Q: What does PBE give for neutral In on the Au site in tetragonal InCuAu2 (space group P4/mmm) (32-atom simulation cell, +1% equibiaxial strain parallel to (001))?
A: The mean outward displacement of first-shell atoms from the defect site is 0.034 angstrom and the maximum host-atom displacement Δr_max is 0.156 angstrom.

Task: estimate the PBE result for orthorhombic Pb2Cd2CuAu (110) (space group F222) (4.8 Å thin film).
Answer: work function Φ 4.1 eV

Q: What does PBE give for B2 AlPd (110) (10.9 Å thin film)?
A: The surface energy σ is 1.2 J/m².

Task: estimate the LDA result for orthorhombic Ga2S3 (110) (space group Imm2) (13.7 Å thin film).
Answer: ionization potential 6.6 eV

Q: What does PBE give for the (110) surface of chalcopyrite LiInTe2 (space group I-42d) (6.9 Å film)?
A: The surface energy σ is 0.3 J/m².

Q: What does revPBE give for monoclinic Al2GaInO6 (space group Cm)?
A: The formation enthalpy is -2.1 eV/atom.

Q: What does PBE+D3(BJ) give for the (010) surface of AgCu2Sn (space group P21/m) (8.7 Å film)?
A: The work function Φ is 4.5 eV.

Q: What does PBE give for a (100)-oriented film of Co3PtPd2O6 (thickness ≈ 13 Å, indices referred to the ordered cell)?
A: The work function Φ is 5.1 eV.

Task: estimate the LDA result for trigonal HgCdSe2 (11-20) (space group P3m1) (8.7 Å thin film).
Answer: ionization potential 5.8 eV

Task: estimate the WC+SOC result for Se substituting for S in pyrite-type NiS2 (space group Pa-3) (12.5% Se).
Answer: electronic density of states near the Fermi level (within about 0.4 eV) 0.712 states/eV per atom

Q: What does PBE0@PBE give for a 2D slab of rhombohedral Ga2TeSe (space group R3m) (1-layer) (remark: doubtful)?
A: The electron affinity (EA) is 3.2 eV.

Task: estimate the LDA result for a (100) film of Lu2Pd2In (about 8 Å thick (on the ordered crystal's own axes), with Sc for the outermost Lu) (remark: doubtful).
Answer: electronic density of states near the Fermi level (within about 0.2 eV) 0.741 states/eV per atom

Q: What does LDA give for Au substituting for Cu (site 3 of 3) in η2-CuAl (1/15 substitution)?
A: The substitutional energy is -0.1 eV.

Q: What does r2SCAN give for the neutral Zr vacancy in rhombohedral AgZr (space group R-3m) (periodic cell with 32 atoms)?
A: The electronic density of states near the Fermi level (within about 0.4 eV) is 0.831 states/eV per atom.

Q: What does PBE give for trigonal Ni2CoSi6 (space group P-3m1)?
A: The a-axis lattice constant is 3.821 angstrom and the length of lattice vector c is 9.334 angstrom.

In the lab, InP (P63mc) shows a band gap of 1.42 eV (nanostructure, 300 K, photoluminescence).
Task: estimate the HSE06 result for the (10-10) surface of wurtzite InP (space group P63mc) (14.4 Å film).
Answer: calculated energy gap 1.7 eV

Q: What does PBEsol give for orthorhombic Co2MoNb3 (110) (space group Fmm2) (6.4 Å thin film)?
A: The surface energy σ is 3.0 J/m².

Q: What does PBE+D3(BJ) give for In substituting for Cd in PbCdI4 (space group P3m1) (1 in 4) (remark: doubtful: the moment doesn't fit the electron count, so bands are partly filled on this k-mesh)?
A: The net magnetic moment of the simulation cell (spin only) is 0.556 μ_B and the maximum local spin moment is 0.164 μ_B.

Task: estimate the LDA result for a (110) film of Cr2Al (about 8 Å thick, with Tl for the outermost Al).
Answer: work function Φ 4.9 eV

Q: What does PBEsol give for trigonal Cd2STe (11-20) (space group P3m1) (4.3 Å thin film)?
A: The ionization potential is 5.8 eV.

In experiments on Ti (P63/mmc), a = 2.951, c = 4.685 Å (hexagonal) and the density is 4.5 g/cm³ (298 K).
Q: What does PBEsol give for α-Ti?
A: The a-axis lattice constant is 2.900 angstrom, the length of lattice vector c is 4.581 angstrom, the mass per unit volume is 4.763 g/cm³, the average nearest-neighbour interatomic distance is 2.837 angstrom and the shortest interatomic distance is 2.837 angstrom.

As measured, AlLi (Fd-3m) has a = 6.37 Å (δ, cubic).
Q: What does r2SCAN give for beta-AlLi (space group Fd-3m)?
A: The a-axis lattice constant is 6.329 angstrom.

Task: estimate the PBE result for pyrite IrO2 (001) (12.2 Å thin film).
Answer: work function Φ 5.5 eV

Task: estimate the WC result for N substituting for O (site 3 of 4) in orthorhombic MoRe2O9 (space group Cmmm) (1/18 substitution) (remark: doubtful: it includes the strain energy of another functional's geometry).
Answer: substitutional energy 3.4 eV